Calculated properties

DFT-r2SCAN gives Ag3Ir(CN)6 [C2/m, monoclinic] an electronic part of the relative permittivity (εel) of 3.27, a frequency of the softest optical mode at the Brillouin-zone center of 40 cm^-1 and a wavenumber of the highest vibrational mode at the Brillouin zone center with TO–LO splitting of 2261 cm^-1.
DFT-r2SCAN gives (SCl2)(I2) [P2/c, monoclinic] a Vzz(Cl) of 41.18 10²¹ V/m², a chlorine quadrupole asymmetry parameter of 0.19, a NQR frequency ν(³⁵Cl) of 40.93 MHz and a ³⁵Cl nuclear quadrupole coupling constant of 81.36 MHz.
r2SCAN+rVV10 predicts that Li4Ba3Bi4 [Immm, orthorhombic] has a mass per unit volume of 6.39 g/cm3, an energy relative to competing phases of -8 meV per atom, a cohesive energy of 3.08 eV atom⁻¹ and a density of states at the Fermi level of 0.14 per eV per atom.
DFT-r2SCAN predicts that CoSn2 [Fm-3m, cubic] has a formation energy from the elements of 0.06 eV atom⁻¹.
r2SCAN+D4 gives WMo2Te6 [P-6m2, hexagonal] a formation energy from the elements of -0.21 eV atom⁻¹.
r2SCAN+rVV10 gives K2TlSbS3 [Cm] a mass per unit volume of 4.14 g/cm3, an energy relative to competing phases of 37 meV per atom and a cohesive energy of 3.21 eV atom⁻¹.
DFT-r2SCAN gives L21 Au2MnAl a volume per atom of 16.1 Å3/atom.
r2SCAN+U gives BaCoSi2O6 [Pmmm] a max. atomic moment of 2.45 μB, a μ0M of 0.00 T and a lowest energy among non-FM spin configurations, referenced to FM of -77 meV per magnetic atom.
DFT-r2SCAN predicts that K2PdH4 [I4/mmm] has a volume per atom of 18.5 Å3/atom.
Boltzmann equation in PET-MAD, on a structure that the potential relaxed and DFT didn't predicts that AgIn2Se3I [Imm2, orthorhombic] (temperature: 300) has a proportion of lattice thermal conductivity due to interband phonon tunnelling at 300 K (Boltzmann transport, machine-learned interatomic potential) of 23 %, a four-phonon scattering fraction for heat-carrying phonons at 300 K (BTE, MLIP) of 13 % and a thermal-conductivity-weighted median phonon mean free path at 300 K from the BTE with a machine-learning interatomic potential of 27.1 nm.
DFT-HSE06 gives SnTa2O6 [P-31m, trigonal] a computed direct band gap of 3.24 eV.
r2SCAN, of the electrons alone, at long wavelengths predicts that KCuSe [P6_3/mmc, hexagonal] has a Δn of 0.895.
G0W0 from r2SCAN predicts that HfNCl [R-3m, rhombohedral] (start: r²SCAN) has a minimum direct gap from r²SCAN-based G₀W₀ of 3.82 eV and a minimum direct gap minus fundamental gap from G0W0 on top of r2SCAN of 0.30 eV. Experiment gives it a smallest direct gap of 4.0 eV (powder, optical spectroscopy).
r2SCAN+rVV10 gives ScBeB [P-6m2, hexagonal] a mass per unit volume of 3.04 g/cm3, an energy relative to competing phases of 177 meV per atom, a cohesive energy of 5.17 eV atom⁻¹ and a density of states at the Fermi level of 0.48 per eV per atom.
r2SCAN+rVV10 predicts that Cs2TeO3 [P321, trigonal] has a min. optical phonon freq. of 48 cm^-1, a wavenumber of the highest vibrational mode at the Brillouin zone center with TO–LO splitting of 768 cm^-1 and a total hyperbolic bandwidth of 124 cm^-1.
DFT-r2SCAN gives LaRu2Ga2B [P4/mmm, tetragonal] a mass per unit volume of 8.20 g/cm3 and a density of states at the Fermi level of 0.24 per eV per atom.
DFT-r2SCAN predicts that Cd2ZnO3 [R3m] has a mass per unit volume of 7.22 g/cm3, a cohesive energy of 3.31 eV atom⁻¹ and a density of states at the Fermi level of 0.009 per eV per atom.
rev-vdW-DF2 predicts that Lu4O5S [P-3m1, trigonal] has a volume per atom of 14.1 Å3/atom.
DFT-HSE06 predicts that Cs3Nb2Br9 [P6_3/mmc, hexagonal] has a computed direct band gap of 1.19 eV.
DFT-r2SCAN gives Bi2HgS4 [Fd-3m] a formation energy from the elements of -0.33 eV atom⁻¹.
r2SCAN+rVV10 gives InMo6S8 [R-3] an α_sol (flat surface) of 57 %, a localized surface plasmon resonance quality factor −ε1/ε2 at 633 nm of 0.00, a reflectance at 633 nm of 45 %, a luminous transmittance in daylight (10 nm film) of 31 %, a polarization contrast in reflectance at 633 nm of 12 points and a second-highest principal plasma energy divided by the highest of 0.70.
DFT-r2SCAN predicts that ScNbRu2 [Fm-3m, cubic] has a mass per unit volume of 8.87 g/cm3, a cohesive energy of 6.36 eV atom⁻¹ and a density of states at the Fermi level of 0.13 per eV per atom.
DFT-HSE06 predicts that cubic KTaO3 has a computed direct band gap of 4.24 eV, a mass per unit volume of 7.03 g/cm3 and an energy relative to competing phases of -65 meV per atom. In the lab, KTaO3 (Pm-3m) shows a smallest direct gap of 4.15 eV (295 K, spectroscopic ellipsometry) and a density of 7.012 g/cm³ (cubic perovskite).
DFT-r2SCAN gives CaNb2O4 [Pbcm, orthorhombic] (temperature: 300) a r2SCAN Boltzmann-transport lattice thermal conductivity κl along the best-conducting direction at 300 K of 22.34 W/mK, a r2SCAN-BTE orientationally averaged lattice thermal conductivity at 300 K in the isotopically pure limit of 16.46 W/mK, a relative weight of four-phonon processes in the scattering of heat-conducting phonons at 300 K (r2SCAN Boltzmann transport) of 4 % and a Λ at κ_cum/κL = 0.5 (r2SCAN phonon BTE, 300 K) of 38.0 nm.
DFT-r2SCAN gives AgBi2S3Cl [P2_1/m, monoclinic] an electronic part of the relative permittivity (εel) of 10.66.
r2SCAN+rVV10 predicts that CsHgScSe3 [P2_1/m, monoclinic] has a magnetization M of 0.00 μB/atom.
r2SCAN+rVV10 predicts that NdPt4B [P6/mmm, hexagonal] (remark: 4f moments left out) has a magnetization M of 0.00 μB/atom.
DFT-HSE06 predicts that Y3GaS6 [Cmc21] has a computed electronic band gap of 3.09 eV. Experimentally, Y3GaS6 (Cmc21) has a band gap of 2.88 eV (powder, optical absorption edge).
DD-r2SCANH with spin-orbit coupling gives CsSbO2 [C2/c, monoclinic] a computed electronic band gap of 4.62 eV.
DFT-r2SCAN gives ZrSnO4 [Pca2_1, orthorhombic] a G-modulus of 79.2 GPa and a Young's modulus of 207 GPa.
r2SCAN+rVV10 predicts that Cs2RbKI4 [Pmm2] has a magnetization M of 0.00 μB/atom.
DFT-HSE06 gives Li2AuVS4 [P-42m] a computed direct band gap of 2.35 eV.